Calculated properties

formula; symmetry; system; method; remark; result; measured
SnMgNa2Te4; C2, #5; -; r²SCAN+rVV10; -; magnetic moment 0.00 Bohr magnetons per atom; -
Zn3Fe2 (001); I4/mmm, #139; -; r2SCAN meta-GGA; -; electron work function 4.35 eV; -
TaS5; P2_1/m, #11; -; r²SCAN+D4; -; "volumetric mass density 4.37 g cm⁻³; signed distance to the hull of all other phases (positive above) 101 meV atom⁻¹; electronic density of states at the Fermi level N(E_F) 0.27 per eV per atom"; -
hexagonal gallium telluride; P6_3/mmc, #194; -; HSE06+D3; -; formation energy from the elements -0.39 eV/atom; GaTe (C2/m): formation enthalpy -78.8 kJ/mol (298 K, calorimetry)
Ta4HfAs4; I4/m, #87; -; r2SCAN meta-GGA; -; formation energy from the elements -0.57 eV/atom; -
YSrF5; C2/c, #15; -; r2SCAN meta-GGA; -; "shear elastic modulus 32.1 GPa; Young's modulus of elasticity 85.4 GPa"; -
Ir32O; P-43m, #215; ISPIN = 1; r2SCAN meta-GGA; -; formation energy from the elements 0.06 eV/atom; -
CoZrPa (332); P4/mbm, #127; ISPIN = 1; r2SCAN meta-GGA; -; electron work function 3.57 eV; -
T2-MgAl2C2; P-3m1; -; HSEsol; -; volume per atom 11.2 Å3/atom; volume 11.49 Å³/atom (298 K, diffraction)
MoCu2Br6; C2/m, #12; -; HSE06 hybrid DFT; -; calculated band gap E_g 0.00 eV; -
MgZn3Te4; Pmn21; -; DD-r²SCANH with spin-orbit coupling; -; lowest direct band-to-band transition energy minus band gap in DD-r2SCANH 0.00 eV; -
Ga3ZnLa; I-4m2, #119; -; r2SCAN meta-GGA; -; "volumetric mass density 6.93 g cm⁻³; cohesive energy per atom 3.37 eV/atom; electronic density of states at the Fermi level N(E_F) 0.21 per eV per atom"; -
ScNb2Al4; I4/mmm; (112) surface; DFT (PBEsol); -; electron work function 4.12 eV; -
Ga2SiS; I-42d, #122; -; DD-r²SCANH with spin-orbit coupling; -; lowest direct band-to-band transition energy minus band gap in DD-r2SCANH 0.21 eV; -
LiMn2O4; I41/amd; -; r2SCAN meta-GGA; -; formation energy from the elements -2.13 eV/atom; LiMn2O4 (Fd-3m): formation enthalpy -1381 kJ/mol (298 K)
YCuSb2; P4/nmm; -; r²SCAN, harmonic; -; "lowest zone-centre optical mode frequency calculated with r2SCAN (negative if imaginary) 31 cm^-1; highest q = 0 phonon frequency from the analytic part of the r2SCAN dynamical matrix 174 cm^-1; lowest phonon frequency at cell-doubling wave vectors from r2SCAN (negative values denote imaginary modes) 17 cm^-1; largest imaginary phonon frequency (r2SCAN, given as negative, 0 if none) 0 cm^-1; upper limit of the r2SCAN phonon spectrum 180 cm^-1; mean phonon wavenumber at the r²SCAN level 116 cm^-1"; -
CuAg3S2; I4_1/a, #88; -; DD-r²SCANH with spin-orbit coupling; -; calculated band gap E_g 2.00 eV; CuAg3S2 (jalpaite, I41/amd): optical gap 1.05 eV (optical reflectance)
Ga3O3N; R-3m, #166; -; r2SCAN meta-GGA; -; formation energy from the elements -1.61 eV/atom; -
Sn5Rh6B2; P-62m, #189; -; r2SCAN meta-GGA; -; formation energy from the elements -0.47 eV/atom; -
Sn8MnZn7Cu16Se24S8; P1, #1; -; r2SCAN meta-GGA; the magnetic order is undecided; "site magnetic moment (max.) 4.15 Bohr magnetons; μ_0M_s 0.04 T; FM stabilisation energy against the most favourable competing order 0.0 meV per magnetic atom"; -
cubic perovskite Rh3ScB (111); -; -; r²SCAN+rVV10; -; surface formation energy 2.61 J/m²; -
chalcopyrite SnCdSb2; -; -; HSE06+D3; -; "calculated direct band gap 0.41 eV; calculated band gap including spin-orbit coupling 0.18 eV; volumetric mass density 5.95 g cm⁻³; signed distance to the hull of all other phases (positive above) 38 meV atom⁻¹"; -
AlNi2Ge3; C222_1, #20; -; r2SCAN meta-GGA; -; volume per atom 14.3 Å3/atom; -
InTi; P4/mmm, #123; -; r2SCAN meta-GGA; -; volume per atom 19.4 Å3/atom; -
Al2CuV (103); P4/mmm, #123; -; r²SCAN+rVV10; -; electron work function 4.55 eV; -
Pt5CaAs (001); P4/mmm, #123; -; the study of adsorption in the RPA (on RPBE's orbitals and structures); -; "RPA energy of CO bound to a single surface atom minus that at its lowest-energy other site 0.76 eV; RPA energy of H at the top site relative to its most stable non-top site 0.07 eV"; -
CuIr2Tm2; Immm, #71; -; r2SCAN meta-GGA; -; formation energy from the elements -0.82 eV/atom; -
BaY2Te4; Pnma; (201) surface; r²SCAN+rVV10; may be polar; surface formation energy 0.71 J/m²; -
SnIn5Sb3Te; P1, #1; -; derived from HSE06, and from the study of doping limits (r²SCAN+rVV10, against HSE06's band edges); -; doping-limit window width 0.29 eV; -
zirconium monogermanide (001); Pnma, #62; sites: 1; RPA, on RPBE's structures; -; H adsorption energy (RPA) 0.06 eV; -
Ti3Pr2O8Cl2; Pbcn, #60; -; HSE06 hybrid DFT; 4f levels left out; calculated band gap E_g 4.71 eV; -
ScAgAl5; P4/mmm; -; r2SCAN meta-GGA; -; incompressibility 90 GPa; -